Simulation summary

According to r2SCAN+rVV10, ordered HgSb$_{0.5}$P$_{0.5}$ (space group R3m) has a states at Fermi level with spin-orbit coupling of 0.34 per eV per atom.
According to r2SCAN+rVV10, C$_{14}$H$_{10}$Br$_{2}$N$_{2}$ (space group P2$_{1}$/c) has a formation energy of 0.08 eV/atom.
According to r2SCAN+rVV10, TmHIBr (space group R3m) has a formation energy of -1.54 eV/atom.
According to r2SCAN+U, CaIrO3-type NaCoF$_{3}$ has a volume of 11.4 Å³/atom. Experimentally, NaCoF3 (Pnma) has a volume of 11.83 Å³/atom (293 K, diffraction).
According to r2SCAN meta-GGA, Mg$_{12}$PdCu$_{6}$ (space group Im$\bar{3}$) has a field gradient Vzz (Mg) of 1.19 ×10²¹ V/m², a field gradient's asymmetry (Mg) of 0.61, a quadrupole coupling size (Mg) of 5.71 MHz, a highest NQR line (Mg) of 1.61 MHz, a field gradient Vzz (Pd) of 0.00 ×10²¹ V/m² and a field gradient Vzz (Cu) of 1.59 ×10²¹ V/m².
At the r2SCAN+rVV10 level, C$_{13}$H$_{10}$BrN$_{3}$O (space group P$\bar{1}$) shows a volume of 10.1 Å³/atom.
According to r2SCAN+rVV10, C6H8ClCuN2 (space group C2/c) has an electrons per atom (filled shells, N 2p) of 3.2, a band centre from the valence band top (filled shells, N 2p) of -5.79 eV, an electrons per atom (filled shells, H 1s) of 0.6, a band centre from the valence band top (filled shells, H 1s) of -6.22 eV, an electrons per atom (filled shells, Cu 3d) of 9.7 and a band centre from the valence band top (filled shells, Cu 3d) of -0.95 eV.
At the r2SCAN meta-GGA level, Tl$_{2}$AgTeO$_{6}$ (space group R3) shows a nearest neighbours (Te–O) of 1.95 Å, a nearest neighbours (Tl–O) of 2.23 Å and a nearest neighbours (Ag–O) of 2.34 Å.